| Compound | Space group | System | Theory | Remark | Result | measured |
|---|---|---|---|---|---|---|
| Hf6C5O | C2/m | - | PBEsol | doubtful | density of states within about 0.4 eV of the Fermi level 0.208 states/eV per atom | - |
| TlFeSe$_2$ | C2/m, monoclinic | - | PBEsol | not the ground state; doubtful | lattice constant a 11.65 Å; lattice constant b 5.193 Å; lattice constant c 6.857 Å; density 7.579 g/cm³; mean distance to the nearest neighbour 2.443 Å; β of the conventional cell 117.9 ° | a = 11.968, b = 5.48, c = 7.095 Å (powder X-ray diffraction, on the paper's own axes) |
| BaSiF$_6$ | Fm$\bar{3}$m, cubic | - | r2SCAN | - | energy of formation -3.76 eV per atom | BaSiF6 (R-3m): formation enthalpy -2894 kJ/mol (298 K) |
| CaNi$_8$ | I4/mmm, tetragonal | neutral O$_{\mathrm{i}}$ center, 27-atom cell, Ca-rich | PBEsol | - | defect formation energy -1.81 eV | - |
| Ni$_2$AuIn | I$\bar{4}$m2, tetragonal | - | HSE06 | - | density of states within about 0.2 eV of the Fermi level 0.343 states/eV per atom; mean Fermi velocity 8.196 10⁵ m/s | - |
| NbVO$_5$ | P4/nmm, tetragonal | neutral v$_{\mathrm{O}}$ center (next to 1 Nb), 28-atom cell | PBEsol+DMFT | - | largest lasting moment of a d shell in the paramagnet 0.273 μB; largest instantaneous moment of a d shell 1.498 μB | - |
| Y$_3$Cu$_2$Ag | P4/mmm, tetragonal | - | HSE06 | - | density of states within about 0.4 eV of the Fermi level 0.540 states/eV per atom | - |
| TaRhNiCu | I$\bar{4}$m2, tetragonal | Ru$_{\mathrm{Rh}}$ center, 12.5% Ru | TM | - | density of states within about 0.4 eV of the Fermi level 0.484 states/eV per atom | - |
| Bi2Se2Te | R3m | sheet, 1 layer | GW (G₀W₀@PBEsol) | - | calculated band gap 1.45 eV | bulk Bi2Se2Te (alloy, R-3m): band gap 0.25 eV (ARPES at 10-80 K) |
| Zr$_2$GaC | R3m, rhombohedral | (11$\bar{2}$0) surface plane, 8.2 Å film | HISS | - | work function 2.71 eV | - |
| CsNaCuP | P2$_1$/m, monoclinic | - | HSE06 | - | energy of formation -0.38 eV per atom | - |
| CaTl$_2$O$_4$ | Cmcm, orthorhombic | Cd$_{\mathrm{Ca}}$ center, 1 in 6 | r2SCAN | - | calculated widest gap near the Fermi level 0.235 eV; calculated gap between filled and empty levels 0.235 eV | - |
| PbHfO$_3$ | R3m, rhombohedral | neutral V$_{\mathrm{Pb}}$ center, 35-atom cell, from the pure elements | HSE06 | doubtful: it includes the strain energy of another functional's geometry | defect formation energy 5.81 eV | - |
| W2Mo3S9Se | Cm | - | rVV10 | - | energy of formation -0.90 eV per atom | - |
| PtAl$_5$ | I4/mcm, tetragonal | Co$_{\mathrm{Pt}}$ center, 1 in 4 | PBEsol | doubtful | density of states within about 0.4 eV of the Fermi level 0.290 states/eV per atom | - |
| Ti6O | Cmmm | - | SevenNet-l3i5 (machine-learned potential) | - | volume 15.4 Å³ per atom | Ti6O (P-31m): volume 15.43 Å³/atom (diffraction) |
| ZnWO$_4$ | P2$_1$/c, monoclinic | (001) surface plane, 7.7 Å film | r2SCAN+rVV10 | - | ionization potential 7.42 eV | - |
| TaMn$_2$Co$_3$ | Cmmm, orthorhombic | (010) surface plane, 12.3 Å film | PBEsol | - | surface energy 2.58 J/m² | - |
| MgCd$_2$Hg$_4$Te$_7$ | P1, triclinic | Al$_{\mathrm{Cd}}$ center (site 2 of 2), 1 in 4 | PET-OMat-S (machine-learned potential) | - | substitution energy 0.11 eV | - |
| SrLa4Se5 | I4/mmm | - | PET-OMat-S (machine-learned potential) | - | lowest optical phonon at the zone centre (negative if imaginary) 33.80 cm⁻¹ | - |
| PdNi$_7$GeSi$_7$ | Pm, monoclinic | neutral V$_{\mathrm{Si}}$ center (site 4 of 7), 32-atom cell, from the pure elements | r2SCAN+rVV10 | - | defect formation energy 1.65 eV | - |
| full-Heusler Co$_2$FeAl | - | Ga$_{\mathrm{Co}}$ center, 1 in 16 | r2SCAN | - | lattice constant a 5.692 Å; mean distance from the doped site to its 8 nearest neighbours 2.531 Å; change in volume per atom 1.780 % | - |
| Al$_{12}$Si | Im$\bar{3}$, cubic | - | r2SCAN | - | lattice constant a 7.546 Å; density 2.719 g/cm³; mean distance to the nearest neighbour 2.727 Å; shortest distance between two atoms 2.727 Å | - |
| MnCoGa | I4mm | (110) surface, 10.4 Å film | PBEsol | - | surface energy 1.48 J/m² | - |
| GeO | Pca2$_1$, orthorhombic | 2D slab, 1 layer | LDA | - | electron affinity 2.57 eV | - |
| α-TeO2 | P41212 | - | r2SCANh | - | calculated widest gap near the Fermi level 4.109 eV; calculated gap between filled and empty levels 4.109 eV | optical gap 3.5 eV |
| Si$_2$Te$_2$I | P$\bar{1}$, triclinic | 2D slab, 4 layers | HSE12 | - | calculated smallest direct gap 2.712 eV | - |
| Sn$_3$TeO$_4$Br$_2$ | Amm2, orthorhombic | - | r2SCAN | - | energy of formation -1.15 eV per atom | - |
| SrSnF6 | Fm-3m | (001) surface, 17.5 Å film | LDA | - | electron affinity 4.39 eV | - |
| orthorhombic MgSiN$_2$ | Pna2$_1$, orthorhombic | Be$_{\mathrm{Si}}$ center, 1 in 8 | r2SCAN | - | lattice constant a 5.315 Å; lattice constant b 6.408 Å; lattice constant c 4.971 Å; mean distance from the doped site to its 4 nearest neighbours 1.770 Å; change in volume per atom 0.039 % | - |
| WNi$_2$Co | Ama2, orthorhombic | - | v2-sregTM | - | calculated band gap 0.00 eV | - |
| MnIr$_8$ | I4/mmm, tetragonal | Fe$_{\mathrm{Ir}}$ center (next to 10 Ir and 2 Mn), 1 in 24 | PBEsol+DMFT | - | largest lasting moment of a d shell in the paramagnet 1.217 μB; largest instantaneous moment of a d shell 2.391 μB | - |